| Formula | Space group | Case | observed | Method | Remark | Result |
|---|---|---|---|---|---|---|
| Ru3AgCu2 | P4/mmm | - | - | HISS+SOC | - | density of states within about 0.2 eV of the Fermi level 0.776 states/eV per atom |
| RuPt | P4/mmm | - | - | PBEsol | - | lowest optical phonon at the zone centre (negative if imaginary) 163.8 cm⁻¹ |
| MgPb2SnTeS3 | Pm | - | - | r²SCAN+rVV10 | - | calculated band gap 0.28 eV |
| W2Al | I4/mmm | - | - | r2SCAN | without LO-TO splitting | top optical phonon 349 cm-1 |
| Al6P4AsSb | P3m1 | - | - | PET-OMAD-S (machine-learned potential) | without LO-TO splitting | top optical phonon 447 cm-1 |
| cooperite (platinous sulfide) | - | - | volume 18.36 Å³/atom (diffraction) | r2SCAN | - | volume 18.7 Å³/atom |
| TaNbP2O10 | Amm2 | - | - | r2SCAN | - | hole mass (harmonic mean over directions) 1.682 m_e |
| Ti2V3 | Fmmm | - | - | PBEsol | - | density of states within about 0.2 eV of the Fermi level 1.699 states/eV per atom |
| InGaZnO4 | Imma | - | - | LDA | - | energy of formation -1.86 eV/atom |
| InB3As4 | P-4m2 | - | - | MACE-MPA-0 (machine-learned potential) | doubtful: it relaxed to a cell whose proportions differ from the given one's by over 8% | energy of formation 0.07 eV/atom |
| NaScBi2O6 | R3 | +3% biaxial strain in the (0001) plane, other dimensions held | - | SCAN0 | - | calculated band gap 2.34 eV |
| Ti2Ta5Nb | I4/mmm | - | - | PBEsol+DMFT | - | largest lasting moment of a d shell in the paramagnet 0.250 μB; largest instantaneous moment of a d shell 1.722 μB; mass enhancement of the quasiparticles 1.089 |